Calculated properties

| Crystal | Symmetry | Theory | Result | lab value |
|---|---|---|---|---|
| monoclinic PdSiS3 | C2/m | r²SCAN+rVV10 | shear modulus 13 GPa; Young's modulus 34 GPa | - |
| cubic PtInAs | F-43m | r²SCAN+rVV10 | shear modulus 12 GPa; Young's modulus 33 GPa | - |
| rock-salt strontium monotelluride | Fm-3m | HSE | calculated least direct gap 3.26 eV | smallest direct gap = 3.6 eV (optical spectroscopy) |
| orthorhombic BeAlCrO4 | Pnma | r²SCAN+U | calculated least direct gap 3.32 eV | - |
| tetragonal Sr21La6O26 | I4/mmm | r²SCAN | width of the clear window above the lowest plasmon 0.17 eV; width of the hyperbolic range of photon energy 0.00 eV; chroma C* 16; lightness L* 33; redness a* -3; yellowness b* 16 | - |
| cubic BiRhSe | P213 | r²SCAN+rVV10 | formation energy -0.50 eV per atom | - |
| tetragonal MgZn2BeO4 | I-42m | r²SCAN | calculated band gap 2.77 eV | - |
| rhombohedral Pb2FeRuO6 | R3 | HSE | calculated band gap 1.77 eV | - |